{"compound": "TaNbN2", "space_group": "Pmm2", "system": "O substituting for N (next to 2 Nb and 4 Ta), 25% O", "method": "r2SCAN meta-GGA", "remark": "doubtful", "near-Fermi-level density of states (DOS, window half-width ≈ 0.4 eV) [states/eV per atom]": 0.306}
{"compound": "Al₃P₂As", "space_group": "Cm, monoclinic", "method": "GGA-PBE", "remark": "doubtful", "electron effective mass [m_0]": 0.32}
{"compound": "SnGeO4", "space_group": "P-421m", "system": "Al substituting for Sn, 1 in 4", "method": "GGA-PBEsol", "remark": "doubtful", "substitution energy [eV]": -1.6}
{"compound": "aluminum hydride (112̄0) surface", "space_group": "R3̄c, rhombohedral", "system": "11.2 Å film", "method": "HSE06@PBE", "calculated minimum direct band gap [eV]": 3.183, "experimental value": "bulk AlH3 (R-3c): optical gap = 3.72 eV (powder, UV-vis diffuse reflectance absorption edge)"}
{"compound": "rutile chromium dioxide (100) surface", "space_group": "P4₂/mnm, tetragonal", "system": "6.6 Å film", "method": "GGA-PBEsol", "remark": "doubtful: differences from other cells or methods may come from unequal k-meshes, smearings or other settings", "largest atomic spin magnetic moment [μB]": 1.845}
{"compound": "MgInAl₂Si₂", "space_group": "Pmn2₁, orthorhombic", "method": "GGA-PBE", "calculated VBM–CBM gap [eV]": 0.0}
{"compound": "ThPt₂", "space_group": "Fd3̄m, cubic", "system": "Lu at the Th position, 1 in 8", "method": "WC", "near-Fermi-level density of states (DOS, window half-width ≈ 0.4 eV) [states/eV per atom]": 0.670}
{"compound": "Ag₂CdNI", "space_group": "P4/mmm, tetragonal", "method": "GGA-PBE", "near-Fermi-level density of states (DOS, window half-width ≈ 0.4 eV) [states/eV per atom]": 0.117, "Γ-point frequency of the computational cell's topmost phonon branch [cm⁻¹]": 503.9}
{"compound": "Cs₂H₄AsPO₈", "space_group": "Pm, monoclinic", "method": "MACE-MPA-0+D3(BJ) (machine-learned potential)", "remark": "doubtful: the cell and its end members may not have kept one structure", "enthalpy of mixing ΔH_mix from the P21/m end members CsH₂PO₄ and CsH₂AsO₄ [meV per atom]": 0.955}
{"compound": "Y2InGaO6", "space_group": "R3", "method": "MACE-MPA-0+D3(BJ) (machine-learned potential)", "polycrystalline shear wave velocity [km s⁻¹]": 3.196, "θ_D^el [K]": 453.5}
{"compound": "TaWN2", "space_group": "P3m1", "system": "(11-20) surface, 6.0 Å film", "method": "DFT-LDA", "near-Fermi-level density of states (DOS, window half-width ≈ 0.2 eV) [states/eV per atom]": 0.361}
{"compound": "CaF2-type AuIn₂ (111) surface", "system": "15.5 Å film", "method": "DFT-LDA", "remark": "doubtful: it includes the strain energy of another functional's geometry", "γ_surf [J/m2]": 0.7}
{"compound": "Co₂Ni₂GeSi₃", "space_group": "Pm, monoclinic", "method": "PET-OMat-S (machine-learned potential)", "V/N [Å^3/atom]": 12}
{"compound": "NbVN₂", "space_group": "P6̄m2, hexagonal", "method": "PW91", "remark": "doubtful: it includes the strain energy of another functional's geometry", "enthalpy of formation [eV per atom]": -1.2}
{"compound": "lithium arsenide (110) surface", "space_group": "Fm3̄m, cubic", "system": "10.8 Å film", "method": "GGA-PBE", "mean nearest-neighbour (NN) spacing [angstrom]": 2.571, "film thickness (nucleus to nucleus) [angstrom]": 8.961, "shortest interatomic distance [angstrom]": 2.498}
{"compound": "SnPbSi₂S₆", "space_group": "R3, rhombohedral", "method": "SCAN", "remark": "doubtful: it includes the strain energy of another functional's geometry", "enthalpy of formation [eV per atom]": -0.5}